[SevenNet-l3i5 (machine-learned potential)] Sr2CuO3 (distrontium cuprate) (space group No. 71), (001)-oriented surface, thickness t = 6.3 Å: surface energy = 0.6 J/m2
[DFT (r2SCAN)] rock-salt indium nitride (space group No. 225), (110)-oriented surface, thickness t = 21.4 Å: work function = 4.6 eV
[DFT (PBE)] LiNbO3-type magnesium metasilicate: volume = 9 Å³/atom; vs experiment: MgSiO3 (Pbca): volume 10.43 Å³/atom (diffraction)
[DFT (PBE)] ZrNi, (001) film, about 8 Å thick, with Pt for the outermost Ni: mean distance to the nearest neighbour = 2.678 Å, height between the outermost atoms = 6.239 Å, distance from a replaced site to the nearest atom of the rest of the film = 2.728 Å
[PBE+D3(BJ)] VSe2 (space group P-3m1), sheet, 1 layer: work function = 4.9 eV; vs experiment: VSe2 (P-3m1): work function 5 eV (film, 1 layer, 300 K, synchrotron photoemission)
[DFT (PBE)] Ge5HfN8 (space group I-4), In substituting for Ge (site 2 of 2), 1 in 10 (remark: doubtful): net spin moment of the cell = 1 μB
[DFT (PBEsol)] NiCu4La (space group No. 65): volume = 15 Å³/atom
[r²SCAN+rVV10] Mn2SbPSe6 (space group No. 146), two-dimensional crystal, thickness of 2 layers: density of states within about 0.2 eV of the Fermi level = 0.294 states/eV per atom, spin polarisation near the Fermi level = 98.73 %, largest spin moment on one atom = 4.047 μB
[WC] CdAu (space group No. 166), neutral cadmium on the gold site, 32-atom supercell, Au-rich conditions (remark: doubtful: it includes the strain energy of another functional's geometry): defect formation energy = 0.3 eV
[PBE+D3(BJ)] ordered W0.5Mo0.5S2 (space group No. 51), two-dimensional crystal, thickness of 2 layers: cleavage energy = 0.6 J/m2
[hybrid DFT (HSE06)] Al2Bi2Cu2S3Cl8 (space group No. 176), two-dimensional crystal, 1 monolayer: ionization energy = 7.0 eV
[PW91] NbAu3Se3S (space group No. 160): hole mass (harmonic mean over directions) = 0.460 m_e
[DFT (PBE)] SnGeO4 (space group P2/c), (001) surface, 10.1 Å film: calculated smallest direct gap = 0.745 eV
[DFT (PBE)] zinc-blende beryllium sulfide: lattice constant a = 4.877 Å, density = 2.352 g/cm³, mean distance to the nearest neighbour = 2.112 Å, mean distance from S to its 4 nearest neighbours = 2.112 Å; vs experiment: a = 4.865 Å (sphalerite, 298 K), density 2.36 g/cm³ (cubic, 298 K)
[rigid-ion Morse (force field)] ordered Ge0.5Si0.5O2 (space group No. 109), (110)-oriented surface, thickness t = 8.6 Å: surface energy = 1.9 J/m2
[r²SCAN+D3(BJ)-ATM+SOC] SbNbS4 (space group P2/m), sheet, 2 layers: density of states within about 0.2 eV of the Fermi level = 0.171 states/eV per atom